DFT results

## AlB₅N₆ in Amm2
GFN1-xTB (tight binding) results
remark: doubtful: it relaxed to a cell whose proportions differ from the given one's by over 8%
volume: 10.9 Å³/atom

## Sc₂SeTe₂, 2D sheet, +2.4% uniaxial strain in its plane, at right angles to a shortest lattice vector
DFT-PBEsol results
mean distance to the nearest neighbour: 2.768 Å
height between the outermost atoms: 6.583 Å
shortest distance from Sc to its first shell of neighbours: 2.617 Å
longest distance from Sc to its first shell of neighbours: 3.030 Å
transverse strain in the plane: -0.515 %

## 1T-tin(IV) sulfide
PBE+D3(BJ) results
mean electron effective mass: 0.39 m_e

## AgCuSn₂ intermetallic in P3̄m1
PET-OMat-S (machine-learned potential) results
shear modulus (Hill average): 17.37 GPa
Young's modulus (Hill average): 47.46 GPa
elastic constant C11: 79.56 GPa
elastic constant C12: 54.79 GPa
elastic constant C13: 43.70 GPa
elastic constant C33: 87.66 GPa

## AuGaSSe in Cm
PBE+D3(BJ) results
mean Fermi velocity: 2.919 10⁵ m/s

## Pd₅Al₃ intermetallic in Pbam, +1.5% biaxial strain in the (010) plane
DFT-PBEsol results
longest distance from Pd to its first shell of neighbours: 2.976 Å
strain normal to the (010) plane: -1.442 %

## Cd₂HgZnS₄ (cadmium mercury zinc sulfide) in P3m1, P3m1 order with 30% unlike pairs
DFT-PBEsol results
density: 5.467 g/cm³
mean distance to the nearest neighbour: 2.449 Å
lattice constant a: 4.041 Å
lattice constant c: 26.59 Å

## Au4PbSiP4 in Amm2
PET-OMAD-S (machine-learned potential) results
volume: 19.8 Å³/atom

## anatase-type zirconium dioxide in I4₁/amd
DFT-PBEsol results
remark: without LO-TO splitting
highest zone-center phonon frequency: 618 cm-1
experiment: ZrO2 (monoclinic, P21/c): highest zone-centre phonon = 753 cm⁻¹ (powder, Raman spectroscopy)

## TaVO₅ (tantalum vanadium oxide) in Pnma, -1.2% biaxial strain in the (001) plane
DFT-r2SCAN results
lattice constant a: 11.77 Å
lattice constant b: 5.493 Å
lattice constant c: 7.086 Å
density: 4.521 g/cm³
mean distance to the nearest neighbour: 1.758 Å
shortest distance from V to its first shell of neighbours: 1.691 Å
experiment: TaVO5 (Pnma): a = 11.86, b = 5.516, c = 6.928 Å (diffraction, on the paper's own axes)

## TiMo₅N₆ (titanium molybdenum nitride) in C2/m
PET-OMAD-S (machine-learned potential) results
remark: without LO-TO splitting
highest zone-center phonon frequency: 630 cm-1

## KBiSn₂O₆ (potassium bismuth tin oxide) in Amm2, +2% uniaxial strain along [010], other dimensions held
DFT-PBE results
hole mass (harmonic mean over directions): 1.671 m_e
energy relative to the unstrained cell: 3.285 meV/atom
uniaxial stress, positive in tension: 4.007 GPa

## TaSiCSn in Pmm2, -1.5% uniaxial strain along [001]
DFT-PBE results
volume: 17.0 Å³/atom

## HfZr2TiO8 in Cmmm
DFT-HSE06 results
computed band gap: 4.10 eV

## Mo₃SSe₃Te₂, 2D sheet
DFT-PBEsol results
lattice constant a: 3.324 Å
lattice constant b: 17.19 Å
mean distance to the nearest neighbour: 2.513 Å
height between the outermost atoms: 3.690 Å
shortest distance from Te to its first shell of neighbours: 2.688 Å
longest distance from Te to its first shell of neighbours: 2.706 Å

## LiAu₂Sb₂ (lithium gold antimonide) in I4/mmm
DFT-PBE results
volume: 25.7 Å³/atom

## Ba2Zr6BCl17 in I4/m, +2.4% biaxial strain in the (110) plane, other dimensions held
DFT-PBEsol results
mean distance to the nearest neighbour: 2.538 Å
shortest distance from Zr to its first shell of neighbours: 2.284 Å
longest distance from Zr to its first shell of neighbours: 2.714 Å

## RbAuC₂N₂ in R3̄, +0.8% biaxial strain in the (0001) plane
HSE06@PBE results
computed smallest direct gap: 4.304 eV

## Sr₂MgBiO₆ (strontium magnesium bismuth oxide) in Fm3̄m
MACE-MPA-0 (machine-learned potential) results
shear modulus (Hill average): 50.66 GPa
Young's modulus (Hill average): 129.8 GPa
elastic constant C11: 176.9 GPa
elastic constant C12: 60.03 GPa
elastic constant C44: 46.06 GPa

## CrNiB₈ (chromium nickel boride) in C2/m
DFT-PBEsol results
net magnetic moment: 0.02 μB/atom

## W₃MoSe₈ (tungsten molybdenum selenide) in Imm2, +1% biaxial strain in the (001) plane
PBE+D3(BJ) results
lattice constant a: 3.313 Å
lattice constant b: 25.79 Å
lattice constant c: 5.668 Å
density: 8.771 g/cm³
mean distance to the nearest neighbour: 2.532 Å
shortest distance from W to its first shell of neighbours: 2.528 Å

## W₂MoVS₈ (tungsten molybdenum vanadium sulfide) in Pmm2
PBE+D3(BJ) results
density of states within about 0.4 eV of the Fermi level: 0.237 states/eV per atom

## In₃GaN₃As in P3m1, -1% biaxial strain in the (11-20) plane
DFT-PBEsol results
remark: without LO-TO splitting
highest zone-center phonon frequency: 551 cm-1

## Mn₃Fe₃Ga₂ intermetallic in C2/m, +0.8% biaxial strain in the (010) plane
DFT-PBEsol results
lattice constant a: 7.921 Å
lattice constant b: 3.583 Å
lattice constant c: 7.442 Å
density: 8.423 g/cm³
mean distance to the nearest neighbour: 2.491 Å
shortest distance from Fe to its first shell of neighbours: 2.494 Å